Calculated properties

DFT-PBE run on Pt3PdGe4 [Pm] finished: volume = 17 Å³/atom
DFT-r2SCAN run on Au4CuIn2Sn [Pmm2], at 12 GPa finished: volume = 18 Å³/atom
DFT-PBEsol run on GaB3P4 [P-43m], P-42m order finished: volume = 13 Å³/atom
rigid-ion Morse (force field) run on Li2Si2O5 [Ccc2], +2% biaxial strain in the (001) plane finished: volume = 12 Å³/atom; vs measured: unstrained Li2Si2O5 (Ccc2): volume 11.23 Å³/atom (293 K, diffraction)
DFT-r2SCAN run on titanium orthosilicate [P-3m1], at 8 GPa finished: volume = 19 Å³/atom
DFT-PBEsol run on ordered AgGa0.5Al0.5S2 [Fmm2] finished: volume = 21 Å³/atom
r²SCAN+D3(BJ) run on tetragonal BiOCl [P4/nmm], at 8 GPa finished: volume = 17 Å³/atom; vs measured: BiOCl (P4/nmm) at ambient pressure: volume 18.52 Å³/atom (diffraction)
DFT-PBE run on LuNbTe2 [P-3m1] finished: volume = 24 Å³/atom
rev-vdW-DF2 run on ordered MoSe0.5Te1.5 [P3m1] finished: volume = 24 Å³/atom
Stillinger-Weber (force field) run on Cd4SSe3 [Cm] finished: volume = 27 Å³/atom
DFT-PBE run on W2Mo2Ge3Si5 [Amm2] finished: volume = 14 Å³/atom
DFT (LDA) run on MnP-type chromium phosphide finished: volume = 11 Å³/atom; vs measured: volume 12.47 Å³/atom (diffraction)
DFT-PBE run on ordered Ge0.2Si0.8C [R3m] finished: volume = 11 Å³/atom
GFN1-xTB (tight binding) run on Ge11Si [P3m1] finished: volume = 24 Å³/atom
DFT (LDA) run on MgCd4Zn3O8 [Pm], -1.2% uniaxial strain along [001] finished: volume = 13 Å³/atom
DFT (LDA) run on ordered MgSn0.5Si0.5N2 [I-4], +1.6% uniaxial strain along [001] finished: volume = 12 Å³/atom